FeZrCa2O6 (Fm-3m), in the unit cell of Ba2ZrFeO6
functional: r2SCAN+rVV10
density of states within about 0.2 eV of the Fermi level: 0.155 states/eV per atom
spin polarisation near the Fermi level: 100 %
largest spin moment on one atom: 3.570 μB

KIF2 (P63/mmc)
functional: PBEsol
remark: without LO-TO splitting
highest zone-center phonon: 468 cm-1

W5HfTa2 (Pmm2)
functional: PBEsol
remark: without LO-TO splitting
highest zone-center phonon: 239 cm-1

Ga2MnBaGe (P4/mmm), +2.4% isotropic strain within the (100) plane
functional: PBEsol
density of states within about 0.2 eV of the Fermi level: 0.439 states/eV per atom
energy relative to the unstrained cell: 15.52 meV/atom
mean in-plane stress, positive in tension: 4.796 GPa

In2TaNbO8 (P2), +1.5% biaxial strain in the (010) plane, other dimensions held
functional: PET-OMAD-S (machine-learned potential)
energy relative to the unstrained cell: 6.696 meV/atom
mean in-plane stress, positive in tension: 5.745 GPa

CuPdScGe2 (I-4m2)
functional: PBEsol
theoretical band gap: 0.00 eV

GaAlO3 (R3m), at 1.5 GPa
functional: HSE06+D3(BJ)
theoretical smallest direct gap: 4.386 eV
measured: GaAlO3 (alloy, R-3c): band gap = 6.45 eV (film, XPS energy-loss onset)

InCuSc (P6_3/mmc)
functional: HSE06
density of states within about 0.2 eV of the Fermi level: 0.540 states/eV per atom
shear modulus (Hill average): 49.03 GPa
Young's modulus (Hill average): 122.9 GPa
elastic constant C11: 168.6 GPa
elastic constant C12: 69.73 GPa
elastic constant C13: 43.93 GPa

Zn3HgCd3Se7 (R3m)
functional: PET-MAD-S 1.6 (machine-learned potential)
lowest optical phonon at the zone centre (negative if imaginary): 18.57 cm⁻¹
mean lattice thermal conductivity at 300 K: 1.415 W/(m K)
lattice thermal conductivity across the c axis at 300 K: 1.752 W/(m K)
lattice thermal conductivity along the c axis at 300 K: 0.741 W/(m K)
mean lattice thermal conductivity at 300 K with a single isotope of each element: 1.445 W/(m K)

LiZrBi (P4/nmm)
functional: MACE-MPA-0 (machine-learned potential)
bulk modulus: 30 GPa

Al3CuP2Te2 (P-4m2)
functional: PET-OMat-S+D3(BJ) (machine-learned potential)
formation energy: -0.39 eV/atom

Ti4ZrMo3C4 (R3m)
functional: r2SCAN+SOC
theoretical band gap: 0.00 eV

Sn8PtCu (C222)
functional: HSE06
density of states within about 0.2 eV of the Fermi level: 0.337 states/eV per atom

PdKCsI4 (Pmmm)
functional: PBEsol
bulk modulus: 9 GPa

RhZn2Al (I-4m2)
functional: r2SCAN
volume: 13.6 Å³/atom

bct In, -2% uniaxial strain parallel to [001]
functional: PBEsol+D3(BJ)
remark: doubtful: the k-mesh, or the interpolation on it, may be too coarse
energy relative to the unstrained cell: 1.272 meV/atom
uniaxial stress, positive in tension: -0.189 GPa

Bi2S2Se (C2/m)
functional: r2SCAN+D3(BJ)
lattice constant a: 7.038 Å
lattice constant b: 4.063 Å
lattice constant c: 9.765 Å
density: 6.874 g/cm³
mean distance to the nearest neighbour: 2.798 Å
mean distance from Bi to its 6 nearest neighbours: 2.898 Å

TiNi6Cd (P4/mmm)
functional: r2SCAN
density of states within about 0.2 eV of the Fermi level: 0.683 states/eV per atom
spin polarisation near the Fermi level: -76.00 %
largest spin moment on one atom: 0.358 μB

Zn3SSeTe (Imm2)
functional: MACE-MPA-0 (machine-learned potential)
volume: 24.4 Å³/atom

AgBO2 (I-42d)
functional: rSCAN
electron effective mass: 0.48 m_e

ordered Ga0.25Al0.75N (C2/m)
functional: PBEsol
volume: 8.6 Å³/atom

Mg2SnTl2Te4 (C2/m)
functional: PBEsol
volume: 31.9 Å³/atom

MgAgLa2 (Amm2)
functional: HSE06
remark: without LO-TO splitting
highest zone-center phonon: 225 cm-1

MgSc2HfN4 (P2/m), +3% uniaxial strain along [100]
functional: PET-OMAD-S (machine-learned potential)
energy relative to the unstrained cell: 11.13 meV/atom
uniaxial stress, positive in tension: 10.47 GPa